Within PET-MAD-S 1.6 (machine-learned potential), orthorhombic Cs₂AgAuS₂ [Pmma, orthorhombic] is found to have an average volume per atom of 29.3 Å3/atom.
Within rev-vdW-DF2, hexagonal InAs [P6̄m2, hexagonal] is found to have an average volume per atom of 23.3 Å3/atom. In experiments on InAs (F-43m), the volume is 27.79 Å³/atom (diffraction).
C49 HfGe₂ was studied in vdW-DF3-opt2, where its average volume per atom equals 17.6 Å3/atom. Experiment gives it a volume of 18.03 Å³/atom (diffraction).
Within DFT-PBEsol, Na2MgHgF6 [R3] (R3 order with 77% unlike pairs) is found to have an average volume per atom of 13.4 Å3/atom.
Within SevenNet-0 (machine-learned potential), Ga4Al3P3Sb4 [R3m] (+1.6% biaxial strain in the (0001) plane) is found to have an average volume per atom of 26.3 Å3/atom.
orthorhombic HRhS₂ [Pmn2₁, orthorhombic] (+1.6% (010) biaxial strain) was studied in PET-MAD-S 1.6+D3(BJ) (machine-learned potential), where its average volume per atom equals 15.9 Å3/atom.
ScP [P-6m2] (-3% uniaxial strain along [11-20]) was studied in DFT (r2SCAN), where its average volume per atom equals 19.3 Å3/atom. As measured, unstrained ScP (Fm-3m) has a volume of 18.74 Å³/atom (diffraction).
PtPd2NiGe4 [Pm] (+4.5% uniaxial strain along [001]) was studied in DFT (r2SCAN), where its average volume per atom equals 15.8 Å3/atom.